Computed values

Calculations on LiCrS2 (space group P-3m1) with rev-vdW-DF2 yield a calculated band gap of 0.28 eV.
Experimentally, Sn4Se3S (alloy, Pnma) has a band gap of 0.94 eV (300 K). With PBE, we obtain for Sn4Se3S (space group Pm-3m) (remark: doubtful: the gap is so narrow that the bands may be crossed or inverted) a calculated band gap of 0.06 eV.
With GW (G0W0 from PBE), we obtain for HfSnS2Se2 (space group P3m1, trigonal) (+1.5% (0001) biaxial strain) a calculated band gap of 1.24 eV.
Calculations on Ga2AlAs3 (space group Imm2, orthorhombic) with TPSS yield a calculated band gap of 0.81 eV.
Measurements on Li2O (Fm-3m) at ambient pressure find a band gap of 8.0 eV (single crystal). With PBEsol, we obtain for Li2O (space group Fm-3m) (at 6 GPa) a calculated band gap of 5.25 eV.
Experimentally, unstrained SnO (P4/nmm) has a band gap of 0.7 eV (indirect, optical absorption). Calculations on α-SnO (space group P4/nmm) (-3% biaxial strain in the (001) plane) with rSCAN yield a calculated band gap of 0.00 eV.
As measured, unstrained Cu2HgSnSe4 (tetragonal, I-42m) has a band gap of 0.17 eV. With PBEsol, we obtain for stannite Cu2HgSnSe4 (ε_[001] = +3%, uniaxial) a calculated band gap of 0.00 eV.
Calculations on CoNiTi2O6 (space group R3, rhombohedral) (ε_[0001] = +2.4%, uniaxial) with HSE03 (remark: not the ground state) yield a calculated band gap of 3.30 eV.
With HSE06@PBE, we obtain for BaSrZr2O6 (space group Cmmm, orthorhombic) a calculated band gap of 5.04 eV.
In experiments on CaF2 (Fm-3m) at ambient pressure, the band gap is 12.0 eV. With PBE, we obtain for CaF2 (space group P42/mnm) (at 2.5 GPa) a calculated band gap of 7.09 eV.
As measured, TlBiS2 (R-3m) has a band gap of 0.4 eV. Calculations on TlBiS2 (space group R-3m, rhombohedral) with MS2 yield a calculated band gap of 0.53 eV.
Calculations on a sheet of ordered W0.5Mo0.5Se2 (+1% equibiaxial in-plane strain) with PBEsol yield a calculated band gap of 1.49 eV.
With HSE06@PBE, we obtain for Cd2HgS3 (space group I-4m2, tetragonal) (+1% (001) biaxial strain) (remark: doubtful: the k-mesh, or the interpolation on it, may be too coarse) a calculated band gap of 1.31 eV.
In the lab, unstrained Sb (amorphous) shows a band gap of 0.1 eV. With PBEsol, we obtain for gray antimony (Sb) (ε_[0001] = +0.75%, uniaxial) a calculated band gap of 0.00 eV.
Calculations on ordered W0.25Mo0.75Te2 (space group P-6m2, hexagonal) with HSEsol yield a calculated band gap of 1.11 eV.
Calculations on LiSnTeSe (space group R3m) (on the lattice of AgSnTeSe) with PBE yield a calculated band gap of 0.00 eV.
Calculations on NbSbCl (space group P3m1, trigonal) with r²SCAN yield a calculated band gap of 0.00 eV.
With r²SCAN, we obtain for YSc4N5 (space group Immm, orthorhombic) (applied [100]–[010] shear of +4.5%) a calculated band gap of 0.25 eV.
With HSE06@PBE, we obtain for ordered Al0.5Ga0.5N (space group R3m, rhombohedral) a calculated band gap of 3.80 eV.
Calculations on Hf5NbN6 (space group C2/m, monoclinic) with PBE yield a calculated band gap of 0.00 eV.
Calculations on Mo6PtAl (space group P-4m2, tetragonal) (ε_[100] = +3%, uniaxial) with PBE yield a calculated band gap of 0.00 eV.
Calculations on a sheet of ZrSSe with HSEsol yield a calculated band gap of 1.30 eV.
Calculations on Co6HfZr2Si6 (space group C2/m) (-0.75% uniaxial strain along [100]) with LDA yield a calculated band gap of 0.00 eV.
When unstrained MgO (magnesia, Fm-3m) is measured, the band gap is 7.8 eV. Calculations on B4 MgO (+2% (10-10) biaxial strain) with GW (G0W0 from PBE) yield a calculated band gap of 5.46 eV.
Experimentally, Li3VO4 (Pmn21) at ambient pressure has an optical gap of 3.87 eV (single crystal, UV-visible transmission edge). With PBEsol, we obtain for Li3VO4 (space group Pmn2_1, orthorhombic) (under 6 GPa) a calculated band gap of 4.06 eV.
As measured, Ge0.75Sn0.25S (Pnma) has a band gap of 1.4 eV (nanostructure, diffuse reflectance). Calculations on SnGe3S4 (space group Cm) with HSE06@PBE yield a calculated band gap of 0.71 eV.
Calculations on BaPbZr2O6 (space group Pmm2, orthorhombic) (+1.5% (001) biaxial strain) with HSE06@PBE yield a calculated band gap of 4.77 eV.
Experiment gives unstrained FeAl (Pm-3m) a band gap of 0 eV (metallic, no gap). Calculations on CsCl-type FeAl (-1.2% (001) biaxial strain) with PBEsol yield a calculated band gap of 0.00 eV.
With HSE06, we obtain for TiSiO4 (space group F-43m, cubic) a calculated band gap of 5.87 eV.
Calculations on Sn2SeCTe5 (space group P3m1, trigonal) (under 2 GPa) with r²SCAN yield a calculated band gap of 0.00 eV.
Calculations on FePtNi (space group P3m1, trigonal) with PW91 yield a calculated band gap of 0.00 eV.
Calculations on RbLiTa2O6 (space group R32, rhombohedral) with PBE0@PBE yield a calculated band gap of 4.82 eV.